formula & symmetry & case & observed & theory & theoretical band gap [eV] \\
\hline
YLu$_{2}$TaO$_{7}$ & Cmcm & biaxial ε$_{∥}$ = +0.75%, (001) plane & - & r2SCAN meta-GGA & 3.74 \\
C4H8N10O8 & P-1 & at 4.5 GPa & - & HSE06+D3(BJ) & 3.59 \\
NaZnAs & P63/mmc & - & - & HSE06 hybrid DFT & 1.23 \\
RhNiZnGa & F$\bar{4}$3m & biaxial ε$_{∥}$ = +3.6%, (110) plane & - & SCAN & 0.00 \\
W$_{3}$Pd$_{2}$ & I4/mmm & using the Nb$_{3}$Pd$_{2}$ cell parameters & - & r2SCAN meta-GGA & 0.00 \\
Au$_{2}$In$_{2}$Te$_{3}$S & C2 & - & - & HSE06 hybrid DFT & 0.65 \\
BaZnPb$_{6}$ & P4/mmm & - & - & HSE06 hybrid DFT & 0.00 \\
HfPd$_{2}$Cu & I4/mmm & - & - & WC & 0.00 \\
C$_{26}$H$_{10}$F$_{2}$N$_{4}$S$_{2}$ & P$\bar{1}$ & under 1 GPa & - & DFT-LDA & 0.36 \\
K2MnGeF6 & R-3 & +1% biaxial strain in the (0001) plane & - & GW (G0W0@HSE06) & 5.80 \\
CuAuNiSn$_{2}$ & P3m1 & using the CuAuAgSn$_{2}$ cell parameters & - & DFT-LDA & 0.00 \\
InMnVF$_{6}$ & P312 & -2.4% uniaxial deformation along [11$\bar{2}$0] & - & DFT (PBEsol) & 0.00 \\
CaNb2S6 & C2/m & -3% uniaxial strain along [100], other dimensions held & - & DFT (PBEsol) & 0.66 \\
C$_{16}$H$_{28}$N$_{2}$O$_{2}$Zn & C2 & - & - & vdW-DF3-opt2 & 2.83 \\
Mn2Ru2PtNi3 & C2/m & - & - & PBEsol+DMFT & 0.00 \\
HfTi$_{2}$PdNi$_{3}$As$_{4}$ & Pm & - & - & HSE06 hybrid DFT & 0.00 \\
AuZn5 & P-62m & - & - & MS1 & 0.00 \\
1T-NbSe2 & P-3m1 & +2.4% uniaxial strain along [1-100] & unstrained NbSe2 (P63/mmc): band gap = 0 eV (a metal, no gap) & rVV10 & 0.00 \\
MgSc2HfO6 & R-3 & - & - & HSE06 hybrid DFT & 6.49 \\
Sc$_{3}$In$_{2}$Ga$_{2}$N$_{7}$ & R3m & - & - & GW (G0W0@r2SCAN) & 2.73 \\
La$_{2}$YIn$_{3}$S$_{6}$ & C2/m & - & - & DFT (PBEsol) & 1.05 \\
Co$_{3}$Pd$_{5}$ & P4/mmm & biaxial ε$_{∥}$ = +3%, (001) plane & - & r2SCAN meta-GGA & 0.00 \\
CdSnAs2 & Ama2 & +1.5% biaxial strain in the (001) plane & unstrained CdSnAs2 (chalcopyrite, I-42d): band gap = 0.26 eV & r2SCAN meta-GGA & 0.00 \\
LaYTa$_{2}$O$_{8}$ & C2 & - & - & HSE06@PBE & 5.94 \\
Ca$_{2}$LaSbO$_{6}$ & P2$_{1}$/c & - & - & WC & 3.45 \\
Sr2InBi5 & Cmmm & +4.5% shear strain between [100] and [010] & - & HSE06 hybrid DFT & 0.00 \\
rhombohedral elemental antimony & R$\bar{3}$m & under +3% shear between [11$\bar{2}$0] and [0001] & unstrained Sb (amorphous): band gap = 0.1 eV & r2SCAN+D3(BJ) & 0.00 \\
La2Sc2HfZrPt4 & C222 & +6.75% shear strain between [100] and [001] & - & HSEsol+SOC & 0.00 \\
MnCoIn & I4mm & - & - & rMS-RPBEl & 0.00 \\
BaHfSb$_{2}$O$_{8}$ & P$\bar{3}$m1 & - & - & DD-RSH-CAM & 6.05 \\
Mg$_{2}$Ge$_{2}$BiSb$_{3}$ & C2 & - & - & AK13 & 0.70 \\
Y$_{4}$HfZr$_{3}$O$_{14}$ & R$\bar{3}$m & - & - & PBE0 & 5.27 \\